Simulation summary

Li7NbO6 (R3, #146) by r2SCAN meta-GGA => length of lattice vector a 5.510 Å, c lattice constant 14.56 Å, mass per unit volume 3.091 g/cm3, avg. NN distance rNN 1.912 Å, shortest O–X distance (X in the first shell) 1.856 Å, d_max from O to its first coordination shell 2.078 Å
Ir2Rh3Ag (P3m1, #156), +1.5% [0001] uniaxial strain by r2SCAN meta-GGA => length of lattice vector a 2.721 Å, c lattice constant 13.68 Å, mass per unit volume 15.16 g/cm3, avg. NN distance rNN 2.688 Å, shortest Rh–X distance (X in the first shell) 2.673 Å, d_max from Rh to its first coordination shell 2.909 Å
Al2Se5 (C2/m, #12) by r2SCAN+D3(BJ) => length of lattice vector a 12.76 Å, unit cell dimension b 3.774 Å, c lattice constant 9.012 Å, mass per unit volume 4.274 g/cm3, avg. NN distance rNN 2.411 Å, angle between the a and c axes of the conventional cell 126.5 degrees
Ti3TaCo4Al4 (Pmm2), +1% biaxial strain in the (001) plane by r2SCAN meta-GGA => length of lattice vector a 3.704 Å, unit cell dimension b 3.765 Å, c lattice constant 11.83 Å, mass per unit volume 6.729 g/cm3, avg. NN distance rNN 2.623 Å, shortest Ta–X distance (X in the first shell) 2.610 Å
AgSn2Sb (R-3m, #166) by r2SCAN meta-GGA => length of lattice vector a 4.247 Å, c lattice constant 20.11 Å, mass per unit volume 7.407 g/cm3, avg. NN distance rNN 2.931 Å
PrVOSe2 (C2/m, #12) by DFT (PBEsol) => length of lattice vector a 11.36 Å, unit cell dimension b 3.801 Å, c lattice constant 8.226 Å, mass per unit volume 6.842 g/cm3, avg. NN distance rNN 2.312 Å, angle between the a and c axes of the conventional cell 90.82 degrees
LuMn2Ge2 (I4/mmm, #139) by r2SCAN meta-GGA => length of lattice vector a 4.022 Å, c lattice constant 10.89 Å, mass per unit volume 8.108 g/cm3, avg. NN distance rNN 2.600 Å [observed: a = 3.939, c = 10.809 Å (300 K)]
Mo2IrO6 (P-3m1), at 5 GPa by r2SCAN meta-GGA (remark: not the ground state) => length of lattice vector a 3.496 Å, c lattice constant 8.308 Å, mass per unit volume 9.065 g/cm3, avg. NN distance rNN 2.089 Å, shortest Mo–X distance (X in the first shell) 2.103 Å, d_max from Mo to its first coordination shell 2.136 Å